* orthorhombic FeRhIn₆ (Pmn2₁): r²SCAN ΔH_f -0.16 eV per atom
* In2Se3 (R3m): DD-RSH-CAM with spin-orbit coupling calculated E_gap 1.66 eV; vs experimental value: band gap 1.25 eV (alpha (3R), rhombohedral layered, 300 K, scanning tunnelling spectroscopy)
* Y6CrTe2 (P-62m), (10-10) surface: r²SCAN electron work function 3.05 eV
* hexagonal VWC₂ (P6₃/mmc): r²SCAN magnetic moment 0.00 μB/atom
* cubic MnHfF₆ (Fm3̄m): r²SCAN calculated E_gap 4.32 eV
* monoclinic Sc₂ZrTaN₅ (C2/m): r²SCAN ΔH_f -1.78 eV per atom
* monoclinic U₂TiC₂ (C2/m): r²SCAN ΔH_f -0.47 eV per atom
* monoclinic Ga2S3 (Cc): r²SCAN calculated E_gap 2.33 eV; vs experimental value: band gap 2.8 eV
* monoclinic LaCr₃Sn (P2₁/m): r²SCAN crystal density 6.52 g cm⁻³, E_compound − E_competing phases 108 meV per atom, cohesive energy (E_coh) 3.79 eV per atom, density of states at the Fermi energy 0.31 per eV per atom
* rhombohedral Sr₃YTiO₆ (R3̄c): r²SCAN compression modulus 112 GPa
* orthorhombic CoPd₂Se₂ (Ibam): PBEsol crystal density 9.32 g cm⁻³, E_compound − E_competing phases -41 meV per atom, density of states at the Fermi energy 0.60 per eV per atom
* monoclinic HgBrF₂ (P2₁/c), start: r²SCAN: GW (G₀W₀@r2SCAN) calculated E_gap 2.69 eV
* Zn3AlAs3 (Cm): r2SCAN+rVV10 crystal density 5.13 g cm⁻³, E_compound − E_competing phases 54 meV per atom, cohesive energy (E_coh) 2.83 eV per atom
* BeSn2N2 (P-4m2): r2SCAN+rVV10 ΔH_f 0.17 eV per atom
* orthorhombic Cu₂TaO₃ (Cmcm): r²SCAN magnetic moment 0.00 μB/atom
* monoclinic ZrTi₃CrMn₃Fe₄ (0 1 0) surface (Cm): r²SCAN surface energy γ 2.22 J m⁻²
* hexagonal yttrium orthoferrite (P6₃cm): HSE06 ΔH_f -2.76 eV per atom
* Hf2FeRh2Sn2 (P-4m2): LDA crystal density 11.77 g cm⁻³, E_compound − E_competing phases 39 meV per atom, density of states at the Fermi energy 0.54 per eV per atom
* monoclinic MoMn₅C₃ (Cm): PBEsol compression modulus 249 GPa
* rock salt NaCl: r2SCAN+rVV10 crystal density 2.25 g cm⁻³, E_compound − E_competing phases -508 meV per atom, cohesive energy (E_coh) 3.37 eV per atom; vs experimental value: density 2.17 g/cm³ (rock salt), cohesive energy 153 kcal/mol
* BiAuHfTe4 (Pmn21): r2SCAN+rVV10 ΔH_f -0.46 eV per atom
* trigonal In₅Ge₃ (P3̄m1): PBEsol cell volume per atom 25.6 Å³ per atom
* tetragonal Mn₄Ni₂As (P4/mmm): r²SCAN G-modulus 51 GPa, tensile modulus 128 GPa
* trigonal GeAsSe (P3̄m1): r2SCAN+D4 compression modulus 29 GPa